Task: estimate the Boltzmann transport at a constant relaxation time (r2SCAN's bands fitted to HSE06's, with spin-orbit coupling) result for PbRa3O (P63/mmc) (temperature: 300, bands: hse06, doping: 20).
Answer: S (n-type, 10²⁰ cm⁻³, 300 K, constant τ) -99 uV/K, electron m*_cond at n = 10²⁰ cm⁻³ and 300 K 0.40 m_0, N_v*K* for electrons (n = 10²⁰ cm⁻³, T = 300 K) 2.7, power factor S²σ at optimal electron doping at 300 K for a relaxation time of 10 fs 6.8 μW/(cm K²), doping-optimised n-type power factor along the most favourable axis at 300 K for a 10 fs scattering time 8.8 μW/(cm K²) and n-type power factor anisotropy at 300 K (best-axis peak over worst-axis value at the same doping) 2.1

Q: What does DFT-r2SCAN give for YPd3Se4 (Pm-3n)?
A: The bulk modulus is 97 GPa.

As measured, SmBi (Fm-3m) has a volume of 32.19 Å³/atom (diffraction).
Task: estimate the DFT-r2SCAN result for SmBi (Fm-3m).
Answer: volume per atom 33.1 Å3/atom

Q: What does DFT-HSE06 give for silicon phosphide (P63/mmc)?
A: The N_v*K* (electrons, HSE06) is 9.9, the effective mass m* of electrons along the axis of smallest mass from the HSE06 hybrid functional is 0.26 m_0, the HSE06 conduction-band effective mass in the heavy-mass direction is 0.94 m_0, the HSE06 minimum direct CB1–CB2 splitting near the CBM is 0.06 eV, the assured n-type complexity factor calculated with the HSE06 hybrid functional is 4.6 and the assured electron DOS mass m_de calculated with the HSE06 hybrid functional is 1.06 m_0.

Q: What does DFT-r2SCAN give for scandium tellurate (211) (P42/mnm)?
A: The specific surface energy is 1.46 J/m2.

Task: estimate the DFT-HSE06 result for CuGaGe2P4 (P-42m).
Answer: calculated minimum direct band gap 0.93 eV

Task: estimate the r2SCAN+U with independent particles and HSE06's gap, at long wavelengths result for Fe2SrO4 (Pnma) (gap: HSE06, wavelength: 193, thickness: 500).
Answer: static refractive index in the independent-particle approximation 2.19 and static birefringence Δn (IPA) 0.067

Task: estimate the DFT-r2SCAN result for HgMg2Te3 (I-4m2).
Answer: total magnetic moment per atom 0.00 μ_B/atom

Task: estimate the DFT-r2SCAN result for Nb4MoSiP2 (I4/mcm).
Answer: calculated E_g 0.00 eV

In the lab, InP (F-43m) shows a formation enthalpy of -70.2 kJ/mol (give or take 0.023, from red phosphorus, at 298 K, by solution calorimetry in liquid tin).
Q: What does HSE06+D3 give for indium phosphide?
A: The formation enthalpy is -0.29 eV per atom.

Task: estimate the isotropic Eliashberg theory in r2SCAN result for V4SiC3 (P63/mmc).
Answer: isotropic Eliashberg T_c (r2SCAN, SOC-corrected where applicable) 12.1 K

Q: What does DFT-r2SCAN give for HgAs2 (P21/c)?
A: The formation enthalpy is 0.04 eV per atom.

Task: estimate the Boltzmann equation in r2SCAN, with O's mass set to 8 result for GeRuO4 (Cmmm) (temperature: 300, mass of: O, mass: 8.0) (remark: without scattering by spins).
Answer: r2SCAN lattice thermal conductivity κ_lat in the b direction at 300 K from the Boltzmann transport equation with one element's mass altered 61.58 W/(m·K) and c-axis lattice thermal conductivity at 300 K from the Boltzmann transport equation in r2SCAN with the atomic mass of one element altered 91.95 W/(m·K)

Task: estimate the r2SCAN+U result for RbCrTiV2O8 (Cm).
Answer: volume per atom 13.8 Å3/atom

Task: estimate the r2SCAN+rVV10 result for Be3ZnSe4 (120) (Pmn21).
Answer: specific surface energy 0.62 J/m2

Q: What does DFT-r2SCAN give for the (001) surface of Sc3InO2 (Pmmn)?
A: The specific surface energy is 1.06 J/m2.

Task: estimate the DFT-r2SCAN result for MgNdSb2 (Pbcm).
Answer: current spin polarization P (majority minus minority) 0.00 %, ħω_p (minimum over directions) 0.90 eV, largest r2SCAN plasma frequency ω_p over all directions 5.31 eV, ρλ figure of merit 45.7 10⁻¹⁶ Ω m², product of bulk resistivity and mean free path along the most favourable axis 19.7 10⁻¹⁶ Ω m² and ρλ figure of merit along the least favorable axis 291.2 10⁻¹⁶ Ω m²

Task: estimate the r2SCAN+rVV10 result for KNaMg2H2F4 (Immm).
Answer: shear modulus of elasticity 42 GPa and modulus of elasticity 102 GPa

Experiment gives Pt2Si (I4/mmm) a volume of 15.49 Å³/atom (diffraction).
Task: estimate the DFT-r2SCAN result for hexagonal diplatinum silicide.
Answer: volume per atom 14.6 Å3/atom

Q: What does DFT-r2SCAN give for BeTaB (I-4m2)?
A: The square root of the Fermi-surface average of v_F² is 6.49 10⁵ m/s, the plasma frequency along the a axis is 2.88 eV, the b-axis plasma energy ħω_p is 2.88 eV and the c-axis plasma energy ħω_p is 2.58 eV.

Experimentally, ZrO2 (phase not stated) has a thermal conductivity of 0.0195 W/(cm K) (ceramic, 298 K).
Q: What does Boltzmann equation in r2SCAN give for rutile-type zirconia (temperature: 300)?
A: The mean κ_lat at T = 300 K obtained by solving the phonon Boltzmann equation with r2SCAN force constants is 18.56 W/(m·K), the lattice thermal conductivity along the least conductive direction at 300 K (BTE, r2SCAN) is 16.15 W/(m·K), the κ_L anisotropy (max/min) at 300 K from the r²SCAN phonon BTE is 1.45, the mean phonon Γ/ω at 300 K (r2SCAN BTE) is 2.05 % and the off-diagonal fraction κ_OD/κ_L at 300 K (BTE, r2SCAN) is 1.72 %.

Q: What does DFT-r2SCAN give for BaZn(BO3)F (P-6)?
A: The ε_∞ (r2SCAN) is 2.90.

Task: estimate the anisotropic Eliashberg theory in r2SCAN result for NbLiB4 (P6/mmm) (spin-orbit: if heavy).
Answer: anisotropic Eliashberg T_c (r2SCAN, with any spin-orbit correction) 0.0 K

Task: estimate the DFT-r2SCAN result for PtMgSi (Pnma).
Answer: width of the energy window where the principal components of Re ε differ in sign 0.00 eV, metric chroma (C*) 11, CIE 1976 lightness (L*) 81, red–green coordinate a* 4, CIELAB b* 11 and minimum plasma energy over polarizations 4.52 eV

Q: What does DFT-r2SCAN give for Mn3GeO8 (C2/m) (remark: without scattering by spins)?
A: The κ_L along a at 300 K (BTE, r2SCAN) is 34.57 W/(m·K), the κ_L along b at 300 K (r2SCAN, phonon BTE) is 53.30 W/(m·K), the κ_ph ∥ c (300 K, BTE, r2SCAN) is 35.12 W/(m·K), the isotropic average of the lattice thermal conductivity tensor at 300 K without isotopic disorder (phonon Boltzmann equation, r2SCAN meta-GGA) is 41.82 W/(m·K) and the largest principal value of the r2SCAN BTE lattice thermal conductivity tensor at 300 K is 53.30 W/(m·K).

When LaBO3 (Pnma) is measured, the volume is 12.39 Å³/atom (296 K, diffraction).
Task: estimate the DFT-r2SCAN result for lanthanum borate (Pmma).
Answer: volume per atom 13.3 Å3/atom

Q: What does DFT-r2SCAN give for WMgC2 (01-15) (R-3m)?
A: The E_vac − E_F is 3.43 eV.

Task: estimate the r2SCAN+U result for V3Ni2Pb2AgO12 (I41/acd) (remark: the magnetic order is undecided).
Answer: largest local moment 1.71 Bohr magnetons, magnetic polarization J 0.18 T and FM stabilisation energy against the most favourable competing order 0.0 meV per magnetic atom

Experiment gives Li3PS4 (amorphous) a Young's modulus of 17 GPa (75Li2S-25P2S5 glass, approximate, compression stress-strain curve).
Task: estimate the DFT-r2SCAN result for lithium thiophosphate (I-42m).
Answer: shear modulus of elasticity 15 GPa and modulus of elasticity 40 GPa

Q: What does DFT-r2SCAN give for the (20-1) surface of La3Cu3BiSb3 (C2)?
A: The valence band maximum below the vacuum level is 3.32 eV.

Task: estimate the r2SCAN+rVV10 result for the (10-10) surface of Au2Bi3 (P63/mmc).
Answer: specific surface energy 0.63 J/m2

Task: estimate the DFT-r2SCAN result for Al3Au9Sm2 (100) (C2/c).
Answer: specific surface energy 1.03 J/m2